DFT results

tetragonal CrBaS2 in P4/nmm by DFT-r2SCAN => bulk modulus 56 GPa
AuAl in I41/amd by DFT-r2SCAN => bulk modulus 123 GPa
monoclinic Al3CuMn8B8 in P2/m by DFT-r2SCAN => bulk modulus 148 GPa
cubic Ti2InSe4 in Fd-3m by DFT-r2SCAN => bulk modulus 68 GPa
orthorhombic BFO by r²SCAN+U => bulk modulus 181 GPa; vs measured: BiFeO3 (R3c): bulk modulus 100 GPa (powder, synchrotron XRD in a diamond anvil cell at room temperature)
La2Pa2O7 in Fd-3m by DFT-r2SCAN => bulk modulus 158 GPa
tetragonal CoYC in P4_2/mmc by DFT-r2SCAN => bulk modulus 136 GPa
orthorhombic SrCs2Te2 in Ibam by DFT-r2SCAN => bulk modulus 12 GPa
tetragonal SnFe4Nb2Ti in P4/mmm by DFT-r2SCAN => bulk modulus 146 GPa
tetragonal CoCu5Ca2O8 in P-4m2 by r²SCAN+U => bulk modulus 164 GPa
rhombohedral TcOs3In4O14 in R-3m by DFT-r2SCAN => bulk modulus 204 GPa
D024 Pt3Zr in P6_3/mmc by DFT-r2SCAN => bulk modulus 241 GPa